Simulation summary

Within LDA, 3C-carborundum [No. 216] (-2% uniaxial strain along [110]) is found to have a calculated smallest valence-to-conduction band gap at the same k-point of 4.397 eV. When unstrained SiC (cubic, F-43m) is measured, the smallest direct gap is 6.0 eV (300 K).
half-Heusler SnInLi was studied in LDA, where its volume equals 24 A^3/atom. In the lab, SnInLi (F-43m) shows a volume of 24.80 Å³/atom (diffraction).
Within PBEsol on HSE06 bands with spin–orbit coupling, hexagonal indium mononitride is found to have an electron mobility averaged over all directions at 300 K of 5284 cm²/(V s), an electron mobility (⊥ c, 300 K) of 5492 cm²/(V s), a mobility of electrons parallel to the c axis at T = 300 K of 4868 cm²/(V s), an average electron mobility in the strained plane at 300 K of 5492 cm²/(V s), a 300 K electron mobility, perpendicular to the plane of strain of 4868 cm²/(V s) and a Tr(μh)/3 at T = 300 K of 50.99 cm²/(V s). When it is measured, the electron mobility is 3200 cm²/(V s) (wurtzite, 298 K, low doping), the electron mobility is 3200 cm²/(V s) (wurtzite) and the hole mobility is 30 cm²/(V s) (wurtzite, 300 K).
Within LDA, AlB2-type magnesium diboride [No. 191] (at 20 GPa) is found to have a calculated band-gap energy of 0.0 eV. When MgB2 (P6/mmm) at ambient pressure is measured, the band gap is 0 eV (a metal, no gap).
Within r2SCAN, rock-salt tantalum(IV) carbide [No. 225] is found to have a room-temperature resistivity of 20 μΩ·cm. In the lab, it shows a resistivity of 30 μΩ cm (fcc, 293 K).
Within r2SCAN, delta-Ni2Al3 [P-3m1] is found to have an average DOS within approximately ±0.2 eV of the Fermi level of 0.236 states/eV per atom, a direction-averaged ωp of 5.376 eV, a basal-plane Drude plasma energy ħω_p of 5.774 eV, an intraband plasma frequency ωp (E ∥ c) of 4.475 eV, a (ρλ)_avg over directions of 14.30 10⁻¹⁶ Ω m² and a basal-plane ρλ of 12.35 10⁻¹⁶ Ω m².
WSiC2 [R3m] was studied in PBEsol, where its volume equals 12 A^3/atom.
Within SevenNet-l3i5+D3(BJ) (machine-learned potential), HfSiC2 [No. 156] (-0.8% biaxial strain in the (0001) plane) is found to have a ΔE vs. the undeformed cell of 0.894 meV per atom and an average in-plane stress (tensile positive) of -1.404 GPa.